Simulation summary

zinc-blende SiGe (F-43m, #216) was studied in DFT (PBEsol), where its mean atomic volume equals 21.5 Å³ per atom. RhNiAl2 (P4/mmm) was studied in DFT (r2SCAN), where its mean atomic volume equals 12.5 Å³ per atom. monoclinic Ti6TaVC4 (Cm, #8) (at p = 6 GPa) was studied in SevenNet-0 (machine-learned potential), where its mean atomic volume equals 12.6 Å³ per atom. tetragonal NaLaTi2O6 (P4/mmm, #123) (under biaxial strain of +2% in the (110) plane) was studied in PET-OMat-S+D3(BJ) (machine-learned potential), where its mean atomic volume equals 12.0 Å³ per atom. Within DFT (PBEsol), orthorhombic Hg2SSe (Pmc21, #26) is found to have a mean atomic volume of 27.2 Å³ per atom. double perovskite Ba2YRuO6 was studied in DFT (PBEsol), where its mean atomic volume equals 14.4 Å³ per atom. As measured, it has a volume of 14.50 Å³/atom (diffraction). trigonal HfSnSe4 (P-3m1, #164) (under biaxial strain of +1.6% in the (0001) plane) was studied in MACE-MPA-0+D3(BJ) (machine-learned potential), where its mean atomic volume equals 26.0 Å³ per atom. Within DFT (PBE), tetragonal Pb2CdSn3Te6 (P4/mmm, #123) (uniaxial [110] strain of -1%) is found to have a mean atomic volume of 33.1 Å³ per atom. Within r2SCAN+D3(BJ), MgSnO2 (P4mm) is found to have a mean atomic volume of 17.3 Å³ per atom. Within DFT (PBE), orthorhombic V2Ni2Pb (Pmc21, #26) is found to have a mean atomic volume of 14.8 Å³ per atom. trigonal BaGaGeH (P3m1, #156) (under biaxial strain of +3% in the (11-20) plane) was studied in PBE+D3, where its mean atomic volume equals 22.7 Å³ per atom. SiO2 (Fd-3m) (+2.4% uniaxial strain along [001]) was studied in DFT (PBEsol), where its mean atomic volume equals 17.2 Å³ per atom. Experimentally, unstrained SiO2 (Fd-3m) has a volume of 15.04 Å³/atom (diffraction).